DFT results

crystal & symmetry & case & functional & remark & result & measured \\
\hline
PbNb2O6 & Pbcn & start: r²SCAN, carriers: holes & G0W0@r²SCAN & - & assured hole density-of-states effective mass (G0W0) 2.20 mₑ; G0W0 Fermi surface complexity factor for holes 1.4; assured p-type complexity factor calculated with G0W0 1.4 & - \\
Ti$_2$NiAl$_4$Si & No. 47 & - & PBEsol & - & bulk modulus 129 GPa & - \\
TlPb$_2$Mg$_2$V$_3$O$_{12}$ & No. 142 & - & r²SCAN+U & - & bulk modulus 98 GPa & - \\
Pb$_2$ScSbO$_6$ (lead scandium antimonate) & No. 146 & - & Meep, on r²SCAN with the gap of HSE06 & - & extinction ratio of the wire-grid polariser at a wavelength of 193 nm 36.2 dB; wire grid polarizer transmission (193 nm) 20 % & - \\
BaPt$_2$S$_3$ (101) surface & No. 92 & - & r2SCAN & may be polar & γ$_{surf}$ 0.84 J/m^2 & - \\
ZrBeBC & No. 164 & - & r2SCAN & - & total magnetic moment per atom 0.00 μB per atom & - \\
GaGeCN & P3m1 & temperature: 300 & r2SCAN & - & r2SCAN BTE lattice thermal conductivity along c at 300 K 162.77 W/m·K & - \\
BeGaNS & No. 160 & - & r2SCAN & - & ρ$_{calc}$ 4.10 g/cm³; decomposition energy (negative if stable) 34 meV atom⁻¹; cohesive energy per atom 4.52 eV atom⁻¹ & - \\
ZrTiO$_4$ (zirconium titanate) & No. 5 & - & HSE06 & - & calculated lowest direct bandgap 4.56 eV & ZrTiO4 (alloy, Pbcn): band gap 3.65 eV (diffuse reflectance at room temperature) \\
pyrite-type CdS$_2$ & - & temperature: 300 & Boltzmann equation in r²SCAN+rVV10 & - & isotropic average of the lattice thermal conductivity tensor at 300 K (Boltzmann transport, r2SCAN meta-GGA) 3.07 W/m·K; worst-direction phonon thermal conductivity k$_{ph}$ at 300 K (Boltzmann transport, r2SCAN) 3.07 W/m·K; ratio of maximum to minimum directional lattice thermal conductivity at 300 K from the Boltzmann transport equation with the r2SCAN functional 1.00; mean relative phonon linewidth at 300 K (BTE, r2SCAN) 3.92 %; relative coherence contribution to the lattice thermal conductivity at 300 K (BTE, r2SCAN) 5.97 % & - \\
Cu2HgTiTe4 & P-42m & - & r2SCAN & - & calculated lowest direct bandgap 1.03 eV & - \\
RbCdAlTe$_3$ & No. 15 & - & HSE06 & - & atomic volume 37.4 Å^3/atom & - \\
Zr$_2$CN & No. 166 & spin-orbit: if heavy & r2SCAN & - & phonon-limited resistivity at 300 K along the most conductive direction (r2SCAN, with any spin-orbit correction) 12.59 μΩ·cm; r2SCAN electrical resistivity anisotropy ratio (max/min, including any SOC correction) 1.04; r2SCAN Ziman electron-phonon resistivity at 77 K, SOC-corrected where applicable 0.80 μΩ·cm; relative temperature coefficient of the electron-phonon resistivity, d(ln ρ)/dT, at 300 K 0.475 % per K; Drude momentum relaxation time of electrons at 300 K in r2SCAN, with any spin-orbit coupling correction included 8.9 fs; plasma frequency (r2SCAN, with any SOC correction) 6.55 eV & - \\
PdS & P42/mmc & - & HSE06 & - & calculated energy gap 0.97 eV & PdS (P42/m): band gap 1.6 eV (approximate, n-type) \\
α-tin monoselenide & - & - & r²SCAN+rVV10 & - & ρ$_{calc}$ 6.10 g/cm³; decomposition energy (negative if stable) 5 meV atom⁻¹; cohesive energy per atom 3.56 eV atom⁻¹ & density 6.18 g/cm³ (orthorhombic distorted rock salt, 300 K), cohesive energy 619 kJ/mol (heats of formation) \\
cubic Y2O3 & Ia-3 & temperature: 300, grain: 20 & r2SCAN & - & r2SCAN BTE lattice thermal conductivity along c at 300 K 13.29 W/m·K & thermal conductivity 13 W/(m K) (ceramic, 298 K, laser flash) \\